DFT results

[SevenNet-0 (machine-learned potential)] LaBiO2Te (P2_1/m): θD from the mean sound velocity = 206.4 K
[PET-OMat-S (machine-learned potential)] Y3LuSi4 (Cm): θD from the mean sound velocity = 403.8 K
[r2SCAN] CuAgAl2S3Te (P1): θD from the mean sound velocity = 294.9 K
[PBEsol] Sc3MnC3 (Cmcm): θD from the mean sound velocity = 624.7 K
[MACE-MPA-0 (machine-learned potential)] Ti2NbP (Cmcm): θD from the mean sound velocity = 453.5 K
[PBEsol] Ag2CrGaF8 (Cmmm): θD from the mean sound velocity = 211.8 K
[PBEsol] La2AsTe (P4/mmm): θD from the mean sound velocity = 249.4 K
[PBEsol] Th2PAsO (P2/m): θD from the mean sound velocity = 191.7 K
[PBEsol] NbNi2 (Cmcm): θD from the mean sound velocity = 382.8 K
[r2SCAN] MnP-type NiSi: θD from the mean sound velocity = 564.1 K [experimental value: Debye temperature = 497 K (single crystal, calorimetric, T^3 term of the low-temperature specific heat)]
[PBEsol] Ti2Ta2C3 (C2/m): θD from the mean sound velocity = 564.0 K
[MACE-MPA-0 (machine-learned potential)] Sn3Ge4 (C2/m): θD from the mean sound velocity = 199.8 K